Simulation summary

Compound; Space group; Case; Functional; Remark; Result; measured
tetragonal Bi2Pd; I4/mmm; +1.2% biaxial strain in the (001) plane; LDA; -; min. optical phonon freq. at Γ (imag. as negative) 46.76 cm⁻¹; -
WS2; -; atomically thin sheet, +4.5% uniaxial strain along a shortest lattice vector; GFN1-xTB (tight binding); -; "strain energy per atom 18.46 meV/atom; σ2D (uniaxial, tensile positive) 4.177 N/m"; -
hexagonal HfV4C3; P63/mmc; -; r²SCAN; -; formation energy from the elements -0.50 eV/atom; -
cubic SrTiO3; Pm-3m; +2% biaxial strain in the (001) plane; r²SCAN; -; average volume per atom 12.3 Å³ per atom; unstrained SrTiO3 (Pm-3m): volume = 11.91 Å³/atom (diffraction)
B8N7P; Pm; -1.6% uniaxial strain along [010]; GGA-PBEsol; -; "unit-cell parameter a 4.602 angstrom; unit-cell parameter b 2.592 angstrom; lattice constant c 8.804 angstrom; volumetric mass density 3.460 g/cc; average distance from each atom to its closest neighbor 1.578 angstrom; shortest P nearest-neighbour distance 1.764 angstrom"; -
monoclinic ordered Sn0.5Ge0.5S2; P2/m; +4.5% shear strain between [010] and [001]; PBE+D3(BJ); -; "strain energy per atom 6.837 meV/atom; τ 2.325 GPa"; -
NaCl-type AgF; -; +2.4% uniaxial strain along [001]; optB88-vdW; "doubtful; without LO-TO splitting"; highest Γ-point phonon frequency 181 cm⁻¹; unstrained AgF (NaCl structure, Fm-3m): zone-centre TO phonon = 5.1 THz
orthorhombic ordered Ga0.75Al0.25Sb0.75As0.25; Amm2; -; MACE-MPA-0 (machine-learned potential); -; formation energy from the elements -0.21 eV/atom; -
hexagonal MnPtGe; P-62m; -; GGA-PBE; -; "unit-cell parameter a 6.611 angstrom; lattice constant c 3.685 angstrom"; -
orthorhombic ordered Mg0.25Cd0.25Zn0.5O; Amm2; -0.75% uniaxial strain along [010]; PBE+D4; -; conduction-band effective mass 0.17 m_e; -
orthorhombic VSi4C5; Imm2; -; GGA-PBEsol; -; total magnetic moment per atom 0.10 Bohr magnetons per atom; -
Ba5SnO6; -; atomically thin sheet; GGA-PBE; -; "average in-plane Young's modulus of the sheet 23.04 N/m; orientationally averaged effective hole mass (harmonic average) 7.091 m_e"; -